- ordered Ga0.75Al0.25N in No. 6: DFT-PBEsol V/N 11.1 Å³ per atom
- FeO in Fm-3m, +2% biaxial strain in the (001) plane: DFT-PBEsol density of states N(E) averaged over approximately EF ± 0.2 eV 0.711 states/eV per atom, Fermi-surface average of vF 3.249 10⁵ m/s, spin polarisation of the electronic states near the Fermi level -66.83 %, maximum local spin moment 3.482 μB; vs experiment: FeO (Fm-3m): ordered moment = 4.03 μB (for Fe, for the composition Fe₀.₉₉O, at 8 K, by neutron diffraction, on a powder)
- RbAgF3 in No. 140: SevenNet-0 (machine-learned potential) (remark: doubtful) V/N 17.4 Å³ per atom; vs experiment: volume = 16.94 Å³/atom (diffraction)
- MgAl3 in No. 65: DFT-r2SCAN (remark: doubtful) Fermi-surface average of vF 10.58 10⁵ m/s
- C15 YAl2: PET-OMAD-S (machine-learned potential) V/N 19.8 Å³ per atom
- SnTe2 in No. 227: PET-OMAD-S (machine-learned potential) (remark: without LO-TO splitting) ω_max(Γ) 142 1/cm
- FeCo2Pd in P2/m: DFT-PBE density of states N(E) averaged over approximately EF ± 0.2 eV 0.861 states/eV per atom, Fermi-surface average of vF 3.085 10⁵ m/s, spin polarisation of the electronic states near the Fermi level -67.58 %, maximum local spin moment 2.770 μB
- ordered AlP0.875As0.125 in No. 146: optB88-vdW electron effective mass m* 0.15 mₑ
- Ge4SSe2Te in No. 6: DFT (LDA) hole eff. mass (directional harmonic avg.) 0.515 mₑ
- Fe2CoPd3Ni2 in No. 47, +3% biaxial strain in the (100) plane, other dimensions held: DFT (LDA) net magnetic moment μ 1.23 μB/atom
- Hg4SeTe3 in R3m: DFT-PBE bulk modulus 36 GPa
- InGa3P2Sb2 in No. 6: MACE-MPA-0 (machine-learned potential) V/N 26.6 Å³ per atom